DFT-PBEsol predicts that HfTiGe2 in No. 65 has an average DOS within approximately ±0.2 eV of the Fermi level of 0.513 states/eV per atom. SevenNet-l3i5 (machine-learned potential) gives Na2Hf2O5 in No. 123 an E_f of -2.79 eV atom⁻¹. DFT-PBEsol gives In2Ga3As5 in No. 5 (-2.4% uniaxial strain along [100]) an energy difference ΔE with respect to the unstrained lattice of 3.572 meV atom⁻¹ and a uniaxial stress σ (positive in tension) of -1.859 GPa. PET-OMAD-S (machine-learned potential) gives InAuS3 in No. 15 (+2.4% biaxial strain in the (100) plane, other dimensions held) an energy difference ΔE with respect to the unstrained lattice of 5.935 meV atom⁻¹ and a ⟨σ∥⟩ (tension positive) of 1.743 GPa. DFT-PBEsol predicts that Tl2TaNbO6 in P4/mmm (+1% uniaxial strain along [110]) has an energy difference ΔE with respect to the unstrained lattice of 0.930 meV atom⁻¹ and a uniaxial stress σ (positive in tension) of 2.456 GPa. rev-vdW-DF2 predicts that GaN5O14 in I-4 has a mean atomic volume of 12.5 Å³ per atom. In experiments on GaN5O14 (C2), the volume is 12.78 Å³/atom (173 K, diffraction). DFT-HSE06 gives 3C-SiC a calculated minimum direct band gap of 5.776 eV. Experimentally, it has a smallest direct gap of 6.0 eV (3C, 298 K). PBE0 predicts that Ca3AsSb in No. 221 (+1.2% uniaxial strain along [110]) has a calculated band gap of 1.59 eV. DFT-PBE predicts that Sr2In2AlPb in No. 156 (+3.6% uniaxial strain along [1-100]) has a mean atomic volume of 30.9 Å³ per atom. DFT-PBE gives KScHg2F8 in No. 8 an electron effective mass of 0.84 m0. DFT-PBE predicts that CrNi3 in No. 166 (-2.4% biaxial strain in the (0001) plane) has an average DOS within approximately ±0.2 eV of the Fermi level of 1.421 states/eV per atom, a mean Fermi velocity ⟨vF⟩ of 2.621 10⁵ m/s, a spin polarization around the Fermi energy of -30.42 %, a maximum atom-resolved spin moment of 0.429 μ_B, an energy difference ΔE with respect to the unstrained lattice of 20.28 meV atom⁻¹ and a ⟨σ∥⟩ (tension positive) of -12.67 GPa. DFT-PBEsol gives RbOs2O6 β-pyrochlore (-0.75% biaxial strain in the (001) plane) a mean atomic volume of 14.4 Å³ per atom. In experiments on unstrained RbOs2O6 (Fd-3m), the volume is 14.37 Å³/atom (300 K, diffraction). DFT-PBE predicts that TiWAl10 in P312 has a calculated density of 4.380 g cm⁻³, a nearest-neighbor distance averaged over all atoms of 2.776 Å, a lattice parameter a of 4.935 Å, a c of 9.013 Å and a Ti-site bond length averaged over the 12 nearest neighbours of 2.829 Å. DFT-PBE gives Cs4BiTaF12 in No. 164 an E_f of -2.97 eV atom⁻¹. RPBE gives TaNbCN in No. 156 (+1.2% uniaxial strain along [0001]) an average DOS within approximately ±0.2 eV of the Fermi level of 0.529 states/eV per atom and a mean Fermi velocity ⟨vF⟩ of 3.696 10⁵ m/s. DFT-r2SCAN predicts that Sr2HfRuO6 in No. 12 (+4.5% biaxial strain in the (001) plane, other dimensions held) has an average DOS within approximately ±0.2 eV of the Fermi level of 0.198 states/eV per atom, a spin polarization around the Fermi energy of -100 %, a maximum atom-resolved spin moment of 1.495 μ_B, an energy difference ΔE with respect to the unstrained lattice of 55.59 meV atom⁻¹ and a ⟨σ∥⟩ (tension positive) of 14.38 GPa. PBEsol+D3(BJ) predicts that β-Si3N4 in No. 176 (+1% uniaxial strain along [0001]) has a calculated band gap of 3.81 eV. Measurements on unstrained Si3N4 (amorphous) find a band gap of 5.0 eV (approximate value). DFT-r2SCAN predicts that Th2SbN2 in No. 139 (-1% biaxial strain in the (001) plane) has a mean atomic volume of 22.5 Å³ per atom. Experimentally, unstrained Th2SbN2 (I4/mmm) has a volume of 22.25 Å³/atom (diffraction). DFT-PBEsol predicts that In4AlSb5 in No. 44 (at 1.5 GPa) has a longest In bond length in the first coordination shell of 2.799 Å and a dilatation ΔV/V of -3.157 %. MACE-MPA-0 (machine-learned potential) predicts that Al2AsSb in No. 160 (remark: without LO-TO splitting) has a highest phonon wavenumber at q = 0 (without LO–TO splitting) of 332 cm-1. DFT-PBEsol gives Hf4CdAlC2 in No. 187 an average DOS within approximately ±0.2 eV of the Fermi level of 0.459 states/eV per atom. DFT-HSE06 gives an ultrathin sheet of VOCl (+2% biaxial strain in its plane) a calculated band gap of 2.54 eV. DFT-PBEsol predicts that Hg6S5Se in No. 156 has a frequency of the lowest Γ-point optical mode (negative values denote imaginary frequencies) of 17.08 cm-1. DFT-r2SCAN predicts that Hf3SnO8 in P2/m has an E_f of -3.39 eV atom⁻¹. DFT (LDA) gives InAlSb2 in No. 115 (at 2 GPa) a calculated band gap of 0.77 eV. DFT-PBE gives MgZn5O6 in No. 164 (-3% uniaxial strain along [11-20]) an energy difference ΔE with respect to the unstrained lattice of 5.962 meV atom⁻¹ and a uniaxial stress σ (positive in tension) of -6.323 GPa. DFT-PBE predicts that HfZr2TiN4 in Imm2 (-0.75% biaxial strain in the (001) plane) has a longest Ti bond length in the first coordination shell of 2.228 Å and a (001) out-of-plane strain of 0.407 %. DFT-PBE predicts that HfSnO4 in No. 65 has a reciprocal of the direction-averaged inverse hole effective mass of 1.760 m0. DFT (LDA) gives Sr2ZrRuO6 in No. 87 (remark: doubtful: it includes the strain energy of another functional's geometry) an E_f of -2.97 eV atom⁻¹. MACE-MPA-0 (machine-learned potential) gives Li2Ni3SbO8 in No. 166 a mean atomic volume of 10.4 Å³ per atom. PET-OMAD-S (machine-learned potential) gives Cd2SSe in No. 160 a mean atomic volume of 26.4 Å³ per atom. r2SCAN+D3(BJ) gives BPS4 in I222 (+1.2% biaxial strain in the (001) plane) a longest P bond length in the first coordination shell of 2.044 Å and a (001) out-of-plane strain of -1.278 %.